1. orthorhombic WVN₂ [Imm2], (100) surface, 4.2 Å thick layer: DFT-PBEsol average nearest-neighbor distance 2.010 Å, slab thickness between the outermost nuclei 2.639 Å, minimum nearest-neighbour distance 1.976 Å
2. trigonal Hf₂CrCN₂ [P3m1], (11-20) surface, 9.5 Å thick layer: DFT-PBEsol work function φ 3.54 eV
3. rhombohedral BiSbSeTe₂ [R3m], two-dimensional crystal, N = 2 layers: RPBE+D3 me* 0.11 m_0
4. monoclinic TaTiSi₄ [P2/c], (001) surface, 6.2 Å thick layer: DFT-PBEsol average nearest-neighbor distance 2.454 Å, slab thickness between the outermost nuclei 5.521 Å, minimum nearest-neighbour distance 2.388 Å
5. zinc-blende CuBr: PW91 formation energy from the elements -0.30 eV/atom [lab value: formation enthalpy = -0.5421 eV/atom (sphalerite)]
6. β-Sn3N4 [P63/m], (0001) surface, 3.5 Å film: DFT-PBE computed Eg^dir 1.266 eV [lab value: bulk Sn3N4 (Fd-3m): band gap = 1.6 eV (powder, soft X-ray absorption and emission spectroscopy)]
7. In5GaP6 [P3m1], neutral Ga interstitial, 36-atom cell, from the pure elements: rSCAN (remark: doubtful: it includes the strain energy of another functional's geometry) formation energy 2.57 eV
8. monoclinic BiSb₅Se₃Te₆ [Cm]: rVV10 atomic volume 32.5 Å³ per atom
9. tetragonal CuCoBa₄Hg₂O₈ [I4/mmm]: DFT-PBEsol atomic volume 17.9 Å³ per atom
10. cubic SnAgLi₂ [Fm-3m], point defect V(Sn)⁰, 32-atom simulation cell, with respect to the elemental phases: DFT (LDA) (remark: doubtful: it includes the strain energy of another functional's geometry) formation energy 1.21 eV
11. HfZrTi2O8 [P2], neutral O vacancy (site 2 of 4), 24-atom cell, from the pure elements: DFT-PBEsol formation energy 5.87 eV
12. tetragonal ordered Cu₂Sb₀.₅As₀.₅ [P4mm], point defect V(Sb)⁰, 24-atom simulation cell, with respect to the elemental phases: DFT-PBE formation energy 1.39 eV